[r2SCAN] Au2Ni4MnMgN2 (I4/mmm), under biaxial strain of -2% in the (100) plane (remark: not the ground state): total magnetic moment per atom = 0.38 μB per atom
[PBEsol+SOC] plutonium trichloride (P63/m), under biaxial strain of +3% in the (0001) plane: total magnetic moment per atom = 1.17 μB per atom
[r2SCAN+rVV10] Cr3N2 (R-3m): total magnetic moment per atom = 1.30 μB per atom
[optB86b-vdW] HfCo2In (Fm-3m): total magnetic moment per atom = 0.26 μB per atom
[mTASK] MgVO3 (Cmcm): total magnetic moment per atom = 0.20 μB per atom
[MS-PBEl] NiAlLa2O6 (C2/m): total magnetic moment per atom = 0.10 μB per atom
[PBEsol] TiVMo2O6 (R3), +3.6% biaxial strain in the (0001) plane (remark: doubtful: it relaxed to a cell whose proportions differ from the given one's by over 8%): total magnetic moment per atom = 0.10 μB per atom
[PBEsol] D03 triiron silicide, uniaxially strained by -2.4% along [001], zero transverse strain: total magnetic moment per atom = 1.11 μB per atom [expt.: unstrained Fe3Si (Fm-3m): saturation moment per atom 1.2 μB (saturation magnetization)]